{"formula": "triclinic K2Mn(SO4)2·2H2O", "sg": "P-1", "xc": "r2SCAN+U", "V/N [Å³/atom]": 11.8, "expt.": "volume = 11.94 Å³/atom (diffraction)"}
{"formula": "monoclinic samarium sesquioxide", "xc": "RPBE", "V/N [Å³/atom]": 15.7, "expt.": "volume = 14.97 Å³/atom (diffraction)"}
{"formula": "orthorhombic perovskite samarium ferrite", "xc": "PBEsol", "V/N [Å³/atom]": 11.4, "expt.": "volume = 11.63 Å³/atom (diffraction)"}
{"formula": "LiMgVO4", "sg": "Cmcm", "xc": "RPBE", "V/N [Å³/atom]": 11.5, "expt.": "volume = 10.80 Å³/atom (293 K, diffraction)"}
{"formula": "monoclinic Cs2Hg3I8", "sg": "Cm", "xc": "vdW-DF3-opt2", "V/N [Å³/atom]": 44.0, "expt.": "volume = 45.23 Å³/atom (294 K, diffraction)"}
{"formula": "hexagonal PbTaSe2", "sg": "P-6m2", "xc": "BLYP", "V/N [Å³/atom]": 26.8, "expt.": "volume = 23.96 Å³/atom (diffraction)"}
{"formula": "rocksalt lanthanum monoantimonide", "sg": "Fm-3m", "xc": "HSE06", "V/N [Å³/atom]": 34.9, "expt.": "volume = 34.17 Å³/atom (diffraction)"}
{"formula": "3R-zirconium(II) chloride", "xc": "optB88-vdW", "V/N [Å³/atom]": 21.6, "expt.": "volume = 21.33 Å³/atom (diffraction)"}
{"formula": "orthorhombic As2O5 (arsenic anhydride)", "sg": "P212121", "xc": "rev-vdW-DF2", "V/N [Å³/atom]": 12.5, "expt.": "volume = 12.07 Å³/atom (diffraction)"}
{"formula": "L12 Pd3Pb", "xc": "PBE", "V/N [Å³/atom]": 17.4, "expt.": "volume = 16.16 Å³/atom (diffraction)"}
{"formula": "tetragonal Gd2CuO4 (gadolinium copper oxide)", "sg": "I4/mmm", "xc": "LDA", "V/N [Å³/atom]": 12.1, "expt.": "volume = 12.85 Å³/atom (diffraction)"}
{"formula": "alpha-magnesium dihydride", "sg": "P42/mnm", "xc": "HSE06+D3", "V/N [Å³/atom]": 9.6, "expt.": "volume = 10.27 Å³/atom (diffraction)"}
{"formula": "AlB2-type yttrium diboride", "xc": "r2SCAN+rVV10", "V/N [Å³/atom]": 12.1, "expt.": "volume = 11.98 Å³/atom (diffraction)"}
{"formula": "tetragonal PtHg2", "sg": "P4/mmm", "xc": "r2SCAN+rVV10", "V/N [Å³/atom]": 21.9, "expt.": "volume = 21.33 Å³/atom (diffraction)"}
{"formula": "wurtzite cadmium(II) selenide", "sg": "P63mc", "xc": "r2SCAN+D3", "V/N [Å³/atom]": 28.4, "expt.": "volume = 28.05 Å³/atom (diffraction)"}
{"formula": "cubic CuV2S4", "sg": "Fd-3m", "xc": "optB86b-vdW", "V/N [Å³/atom]": 16.7}
{"formula": "V2GeC MAX phase", "xc": "rev-vdW-DF2", "V/N [Å³/atom]": 11.8}
{"formula": "δ-NbNi3", "xc": "revTPSS", "V/N [Å³/atom]": 11.9, "expt.": "volume = 12.32 Å³/atom (diffraction)"}
{"formula": "tetragonal LaAgSb2", "sg": "P4/nmm", "xc": "rev-vdW-DF2", "V/N [Å³/atom]": 26.3}
{"formula": "monoclinic BiVO2(SeO3)2", "sg": "P21/c", "xc": "BLYP", "remark": "it relaxed far from the starting structure", "V/N [Å³/atom]": 23.8, "expt.": "volume = 13.71 Å³/atom (293 K, diffraction)"}
{"formula": "L12 Zr3Al", "xc": "OFR2", "V/N [Å³/atom]": 20.7, "expt.": "volume = 21.18 Å³/atom (diffraction)"}
{"formula": "olivine-type Mg2GeSe4", "xc": "r2SCAN+D4", "V/N [Å³/atom]": 23.7}
{"formula": "cotunnite-type CaH2", "sg": "Pnma", "xc": "r2SCAN+D4", "V/N [Å³/atom]": 11.7, "expt.": "volume = 12.23 Å³/atom (293 K, diffraction)"}
{"formula": "Y5Sn3", "sg": "P63/mcm", "xc": "HSE06+D3", "V/N [Å³/atom]": 27.0, "expt.": "volume = 28.03 Å³/atom (diffraction)"}
{"formula": "wolframite-type manganese(II) molybdate", "xc": "r2SCAN0", "V/N [Å³/atom]": 11.3, "expt.": "MnMoO4 (C2/m): volume = 14.23 Å³/atom (diffraction)"}
{"formula": "TlHgCl3", "sg": "Pnma", "xc": "HSEsol", "V/N [Å³/atom]": 27.6}
{"formula": "monoclinic BeAlSiO4(OH)", "sg": "P21/c", "xc": "AM05", "V/N [Å³/atom]": 8.8, "expt.": "volume = 8.67 Å³/atom (diffraction)"}
{"formula": "andradite (Ca3Fe2Si3O12)", "xc": "r2SCANh", "V/N [Å³/atom]": 10.9, "expt.": "volume = 10.96 Å³/atom (diffraction)"}
{"formula": "RbTbSe2", "sg": "R-3m", "xc": "PBEsol", "V/N [Å³/atom]": 29.8, "expt.": "volume = 30.37 Å³/atom (153 K, diffraction)"}
{"formula": "half-Heusler yttrium platinum antimonide", "xc": "HSE06", "V/N [Å³/atom]": 23.5, "expt.": "volume = 23.05 Å³/atom (diffraction)"}
{"formula": "cubic Ce3Pd3Bi4", "sg": "I-43d", "xc": "revTPSS", "V/N [Å³/atom]": 24.4}
{"formula": "erbium ferrite orthoferrite", "xc": "PBEsol", "V/N [Å³/atom]": 10.8, "expt.": "volume = 11.15 Å³/atom (diffraction)"}